Computed values

FeCoC2O6 [No. 148]; DFT (LDA); magnetic moment per atom 0.70 μ_B/atom
hexagonal Ta5Si3 [P63/mcm], +2% biaxial strain in the (0001) plane, other dimensions held; PW91; electronic density of states near the Fermi level (within about 0.4 eV) 0.674 states/eV per atom
SnPb [Fm-3m]; DFT (PBEsol); calculated density 8.982 g/cm³; mean NN distance 3.112 angstrom; unit-cell edge length a 6.223 angstrom; average distance from the Pb site to its 6 nearest neighbors 3.112 angstrom
L21 ScCu2In; DFT (PBE); electronic density of states near the Fermi level (within about 0.2 eV) 0.378 states/eV per atom; ⟨vF⟩ 6.023 10⁵ m/s; direction-averaged ωp 4.802 eV; ⟨ρλ⟩ (orientational average) 13.42 10⁻¹⁶ Ω m²
Mg3Cd3Zn2S8 [C2/m]; GLLB-SC (remark: doubtful); effective mass of electrons 0.31 m_e
CoSn2As2O10 [No. 14]; PBE+U; average volume per atom 13.7 Å³ per atom
SrPd2As2 [No. 139]; DFT (r2SCAN); electronic density of states near the Fermi level (within about 0.2 eV) 0.379 states/eV per atom
CO2 (carbon dioxide) [No. 154], 7.5 GPa; DFT (PBEsol); effective mass of electrons 1.06 m_e
Mg3Cu2O4Cl2 [I4/mmm]; DFT (r2SCAN); average volume per atom 13.3 Å³ per atom
Sn2Si6CGe7 [No. 156]; DFT (PBEsol); average volume per atom 21.4 Å³ per atom
demicheleite-(Cl) (bismuth sulfide chloride), biaxially strained by -1% in the (001) plane; PBE+D3(BJ); average volume per atom 25.2 Å³ per atom [measured: unstrained BiSCl (Pnma): volume 25.33 Å³/atom (diffraction)]
high quartz (silicon dioxide), (10-10)-plane biaxial strain: +1.6%, cell clamped out of plane; DFT (PBE); effective mass of electrons 0.51 m_e [measured: SiO2 (amorphous): electron mass 0.5 m_e (film, tunnelling effective mass, thermally grown thin oxide, Fowler-Nordheim tunnelling)]
ErPtFeGe2 [No. 11]; DFT (PBE); average volume per atom 17.4 Å³ per atom
Bi3SbTe6, atomically thin sheet, -3% in-plane biaxial strain; DFT (PBEsol); electron affinity (EA) 3.91 eV
CaF2-type nickel disilicide, -2.4% uniaxial deformation along [001]; MACE-MPA-0 (machine-learned potential); average volume per atom 13.4 Å³ per atom [measured: unstrained NiSi2 (Fm-3m): volume 13.17 Å³/atom (diffraction)]
InGaAsSb [No. 156], biaxially strained by -0.8% in the (10-10) plane; SevenNet-l3i5 (machine-learned potential); average volume per atom 29.9 Å³ per atom